## NaKInGaF6 (F-43m)
M06-SX results
average volume per atom: 15 Å^3/atom

## BaAuSn (P6₃/mmc)
PET-MAD-S 1.6 (machine-learned potential) results
average volume per atom: 32 Å^3/atom

## Cu₂HgSnSTe₃ (Cm), under 1.5 GPa pressure
HSE06 results
average volume per atom: 27 Å^3/atom

## In₃AlSb₃As (Pmm2)
r²SCAN+SOC results
average volume per atom: 32 Å^3/atom

## Ga₃AlN₂Sb₂ (Cmm2)
PBEsol results
average volume per atom: 18 Å^3/atom

## hexagonal WC, uniaxial [0001] strain of +2.4%
SevenNet-0 (machine-learned potential) results
average volume per atom: 11 Å^3/atom
expt.: unstrained WC (P-6m2): volume 10.38 Å³/atom (300 K, diffraction)

## Cs2Ag2SeTe (P4mm)
vdW-DF results
average volume per atom: 35 Å^3/atom

## AlN (P4₂/mnm), under 12 GPa pressure
PBEsol results
average volume per atom: 10 Å^3/atom
expt.: AlN (P63mc) at ambient pressure: volume 10.43 Å³/atom (diffraction)

## NbAu₂ (P6/mmm), under 12 GPa pressure
MS-PBEl results
average volume per atom: 16 Å^3/atom
expt.: NbAu2 (P6/mmm) at ambient pressure: volume 16.89 Å³/atom (diffraction)

## Ga₂S₂Te (I4₁md), uniaxial [100] strain of -1.5%
PET-OMAD-S (machine-learned potential) results
average volume per atom: 25 Å^3/atom

## ordered Hg₀.₈Zn₀.₂S (I4̄m2), uniaxial [100] strain of -0.5%
PBEsol results
average volume per atom: 24 Å^3/atom

## RbAlPH (P6₃mc), (0001) biaxial strain, ε = +3%
PET-OMAD-S (machine-learned potential) results
average volume per atom: 22 Å^3/atom

## ordered In₀.₅Ga₀.₅Sb (Cm)
r²SCAN results
average volume per atom: 32 Å^3/atom

## CsRbNa₂S₂ (P4mm)
MS2 results
average volume per atom: 29 Å^3/atom

## CuIn4AlS8 (P-42m)
PET-OMat-S (machine-learned potential) results
average volume per atom: 25 Å^3/atom

## alpha-AgGaO2 (R-3m), +3% uniaxial strain along [1-100]
r²SCAN results
average volume per atom: 12 Å^3/atom
expt.: unstrained AgGaO2 (Pna21): volume 13.59 Å³/atom (293 K, diffraction)

## chalcopyrite MgGeP₂, (100) biaxial strain, ε = -2%
SevenNet-0 (machine-learned potential) results
average volume per atom: 22 Å^3/atom

## InSb-IV (Cmcm), uniaxial [001] strain of -1.2%
r²SCAN-L results
remark: doubtful: it relaxed to a cell whose proportions differ from the given one's by over 8%
average volume per atom: 29 Å^3/atom
expt.: unstrained InSb (F-43m): volume 33.85 Å³/atom (diffraction)

## FeSi (Pm3̄m), (111) biaxial strain, ε = -1%
LAK results
average volume per atom: 10 Å^3/atom

## InGa3N3As (Cm)
GFN1-xTB (tight binding) results
average volume per atom: 16 Å^3/atom

## AlB4N5 (I-4m2), at 7.5 GPa
r²SCAN+D3(BJ)-ATM results
average volume per atom: 7 Å^3/atom

## InBNP (R3m), under 5 GPa pressure
WC results
average volume per atom: 13 Å^3/atom

## Ga5N3P2 (R3m)
PBEsol results
average volume per atom: 15 Å^3/atom

## LaSc₂In₂N₅ (C2/m)
PET-OMAD-S (machine-learned potential) results
average volume per atom: 13 Å^3/atom